HSE06 run on La3PAs2 [Immm, No. 71] finished: shear modulus (Hill average) = 46.72 GPa, Young's modulus (Hill average) = 115.3 GPa, Poisson's ratio (Hill average) = 0.234, longitudinal speed of sound in a polycrystal = 4.851 km/s, transverse speed of sound in a polycrystal = 2.857 km/s, elastic Debye temperature = 307.2 K
HSE06+D3 run on As2Se3 [P-3m1, No. 164], biaxially strained by +1.6% in the (0001) plane finished: volume = 23.7 Å³ per atom; vs experiment: unstrained As2Se3 (P21/c): volume = 25.93 Å³/atom (diffraction)
HSE06 run on CsKTe [P42/mmc] finished: density = 3.084 g/cm³, mean distance to the nearest neighbour = 3.742 Å, lattice constant a = 6.120 Å, lattice constant c = 8.614 Å, mean distance from the Te site to its 8 nearest neighbours = 3.742 Å
MACE-MPA-0 (machine-learned potential) run on BaMgS2O8 [P-3m1] finished: formation energy = -2.27 eV per atom
r²SCANh run on Rb2SrCdAs2 [P-4m2, No. 115] finished: calculated smallest direct gap = 1.353 eV
r2SCAN run on Ni5Sn [C2/m, No. 12] finished: formation energy = -0.02 eV per atom
r²SCAN+D4 run on RbAg3Te2 [P-3m1, No. 164], biaxially strained by -0.8% in the (0001) plane finished: static dielectric constant = 7.1
r2SCAN run on Hf2MoPt [P4/mmm, No. 123] finished: resistivity from phonons at 300 K (in the basal plane) = 15.04 μΩ cm, resistivity from phonons at 300 K (along c) = 22.30 μΩ cm, electron-phonon coupling constant λ = 0.393, electrons' mean free path at 300 K = 8.176 nm
GW (G₀W₀@HSE06) run on tetragonal BaWO4, -3% equibiaxial strain in (001), other strain components zero finished: calculated smallest direct gap = 7.615 eV
r2SCAN run on Nb2CrMn [Fm-3m, No. 225] finished: formation energy = 0.10 eV per atom
MACE-MPA-0+D3(BJ) (machine-learned potential) run on CaZn2SeO6 [R3] finished: elastic constant C44 = 54.42 GPa, Poisson's ratio (Hill average) = 0.334, longitudinal speed of sound in a polycrystal = 6.400 km/s, transverse speed of sound in a polycrystal = 3.196 km/s, elastic Debye temperature = 476.4 K
PET-OMat-S (machine-learned potential) run on Rb2YScS4 [P-3m1, No. 164] finished: bulk modulus = 45 GPa
TM run on ZrTi2Ru [P4/mmm, No. 123] finished: calculated band gap = 0.00 eV
HSE06 run on rock-salt PbSe, +5.4% shear, axes [001] and [110] finished: lowest optical phonon at the zone centre (negative if imaginary) = -26.36 cm⁻¹
SCAN+rVV10 run on Hf3Nb3Pd2 [Immm, No. 71] finished: calculated band gap = 0.00 eV
PBEsol run on ordered Hf0.75Zr0.25 [P-6m2, No. 187] finished: bulk modulus = 110 GPa
r2SCAN run on ScSO [Cmce, No. 64] finished: formation energy = -2.70 eV per atom
WC run on Cu2Sn [Fm-3m] (remark: without LO-TO splitting) finished: highest zone-center phonon = 192 cm⁻¹
optPBE-vdW run on TiWNiAl [F-43m, No. 216] finished: elastic constant C44 = 53.06 GPa, Drude plasma energy (mean over directions) = 3.802 eV, resistivity times mean free path, ρλ (mean over directions) = 8.330 10⁻¹⁶ Ω m², Poisson's ratio (Hill average) = 0.382, longitudinal speed of sound in a polycrystal = 4.904 km/s, transverse speed of sound in a polycrystal = 2.147 km/s
r2SCAN run on Ta2WMoC4 [P3m1], on the lattice of Ta2WMoN4 finished: density of states within about 0.2 eV of the Fermi level = 0.570 states/eV per atom
PBEsol run on CaCdYZn [P4mm, No. 99] finished: bulk modulus = 48 GPa
LDA run on GeSiC [P3m1, No. 156] finished: calculated band gap = 0.00 eV
r²SCAN+rVV10 run on ZrPtSe3Te [P3m1, No. 156] finished: formation energy = -0.98 eV per atom
AK13 run on Lu2B2O4SeS [Cm, No. 8] (remark: doubtful) finished: hole mass (harmonic mean over directions) = 1.101 m_e